First-principles data

Ag2TaNbO6 (R3) by DFT-PBE → harmonic mean of the directional hole effective masses 1.749 mₑ
MoTi2NbN4 (P2/m) by rev-vdW-DF2 → V/N 10 A^3/atom
ordered Si0.5Ge0.5 (P3m1), uniaxial strain ε = +0.5% along [1-100] by Tersoff (force field) → energy relative to the unstrained structure 0.242 meV/atom, uniaxial tensile stress (negative in compression) 0.727 GPa
GaAl4P4As (R3m) by DFT (LDA) → average electron effective mass 0.33 mₑ
Ge4ScBi3Te10 (Pm), (001) in-plane biaxial strain of +1.5% by DFT-r2SCAN (remark: doubtful) → energy relative to the unstrained structure 3.926 meV/atom
ordered BaSe0.5S0.5 (P4/mmm), (001) in-plane biaxial strain of +3.6% by DFT-r2SCAN → wavenumber of the lowest-lying optical phonon at the Brillouin zone centre (negative if imaginary) 55.53 cm^-1
TiPtSe4 (P2/m) by r2SCAN+D3(BJ) → mass density 7.057 g/cm3, average distance from each atom to its closest neighbor 2.530 Å, lattice parameter along the a axis 5.919 Å, cell length b 3.641 Å, unit-cell parameter c 6.104 Å, conventional unit cell angle β 91.26 degrees
2H-WSe2 (P63/mmc), +3% biaxial strain in the (0001) plane, other dimensions held by PBE+D3(BJ) → energy relative to the unstrained structure 24.57 meV/atom, average in-plane normal stress (+ tensile, − compressive) 6.299 GPa
Fe2CoNi (P4/mmm), -2.25% biaxial strain in the (001) plane by PET-OMat-S (machine-learned potential) → energy relative to the unstrained structure 5.558 meV/atom, average in-plane normal stress (+ tensile, − compressive) -2.723 GPa
W4S5Se3 (Pm), +3% biaxial strain in the (001) plane by PBE+D3(BJ) → harmonic mean of the directional hole effective masses 0.613 mₑ, energy relative to the unstrained structure 25.82 meV/atom, average in-plane normal stress (+ tensile, − compressive) 7.332 GPa
BST50 (BaSrTi2O6) (Pmm2), uniaxial strain ε = +0.8% along [001] by DFT (LDA) → average electron effective mass 0.64 mₑ
calcium (Ca) (P63/mmc) by CHGNet 0.3.0 (machine-learned potential) (remark: without LO-TO splitting) → maximum zone-center phonon frequency (no LO-TO splitting) 129 cm^-1
Mg2Cd2ZnHgTe6 (C2), +1% biaxial strain in the (100) plane by DFT (LDA) → harmonic mean of the directional hole effective masses 0.182 mₑ, energy relative to the unstrained structure 0.832 meV/atom, average in-plane normal stress (+ tensile, − compressive) 0.419 GPa
L10 PdNi by DFT-PBEsol → bulk modulus B 209 GPa
scrutinyite (lead dioxide), (100) in-plane biaxial strain of -1% by DFT (LDA) (remark: doubtful: it relaxed to a cell whose proportions differ from the given one's by over 8%) → energy relative to the unstrained structure 1.121 meV/atom, average in-plane normal stress (+ tensile, − compressive) -1.472 GPa
sodium hydroxide (NaOH) (Pbcm) by PBEsol+D3 → E_f -1.5 eV atom⁻¹; vs measured: NaOH (rhombic, Cmcm): formation enthalpy = -425 kJ/mol (298 K)
B1 scandium monosulfide by DFT-PBEsol → V/N 17 A^3/atom; vs measured: volume = 17.23 Å³/atom (diffraction)
In4P3As (Cm) by GFN1-xTB (tight binding) → bulk modulus B 64 GPa
Sr2BiTaO6 (Pmm2) by DFT-PBE → V/N 17 A^3/atom
HfWO4 (P4/mmm) by SevenNet-0 (machine-learned potential) → bulk modulus B 200 GPa
alpha-NiS (P63/mmc), started as P-3m1 by DFT-PBE → theoretical band gap 0.0 eV; vs measured: band gap = 0.15 eV (hexagonal NiAs-type, low-temperature phase, single crystal, optical reflectivity)
LiNbO3 (C2/m), +1% biaxial strain in the (001) plane by MACE-MPA-0+D3(BJ) (machine-learned potential) → energy relative to the unstrained structure 1.755 meV/atom, average in-plane normal stress (+ tensile, − compressive) 2.305 GPa
TiNiSi4 (R-3m) by DFT-PBEsol → wavenumber of the lowest-lying optical phonon at the Brillouin zone centre (negative if imaginary) 157.1 cm^-1
GaVAs2I2 (Cm) by vdW-DF-cx → V/N 26 A^3/atom
Sn2SiGe3 (Imm2), (001) in-plane biaxial strain of +1% by GFN1-xTB (tight binding) → energy relative to the unstrained structure 1.529 meV/atom, average in-plane normal stress (+ tensile, − compressive) 0.850 GPa
wurtzite indium arsenide (P63mc), (0001) in-plane biaxial strain of +0.5% by DFT-PBEsol → lattice parameter along the a axis 4.310 Å, unit-cell parameter c 7.028 Å, mass density 5.575 g/cm3, average distance from each atom to its closest neighbor 2.637 Å, shortest In–neighbor distance in the first coordination shell 2.637 Å, maximum distance from In to its first-shell neighbors 2.640 Å; vs measured: unstrained InAs (wurtzite, P63mc): a = 4.274 Å; unstrained InAs (zincblende, F-43m): density = 5.667 g/cm³
wurtzite BeTe (P63mc), -3.6% biaxial strain in the (0001) plane, other dimensions held by GFN1-xTB (tight binding) → energy relative to the unstrained structure 42.33 meV/atom, average in-plane normal stress (+ tensile, − compressive) -9.490 GPa
ordered GaP0.5As0.5 (Cm), uniaxial strain ε = -0.8% along [001] by GFN1-xTB (tight binding) → energy relative to the unstrained structure 0.345 meV/atom, uniaxial tensile stress (negative in compression) -0.593 GPa
ZnSnN2 (P3m1) by revPBE+D3(BJ) → stiffness matrix element C44 39.29 GPa, ν_VRH 0.327, aggregate compressional wave velocity VP 5.499 km/s, transverse wave speed cT in a polycrystalline solid 2.789 km/s, Debye temperature (elastic) 387.6 K
MnO (R-3m), -0.5% biaxial strain in the (0001) plane by DFT-PBEsol → net spin moment 0.0 μB per atom
AlB5N3As3 (Cm) by PET-OMAD-S (machine-learned potential) → isotropic shear modulus μ (Hill approximation) 108.0 GPa, Young's modulus (Voigt–Reuss–Hill average) 265.9 GPa
Hf2Zr2AuCu (C2/m) by DFT (LDA) → theoretical band gap 0.0 eV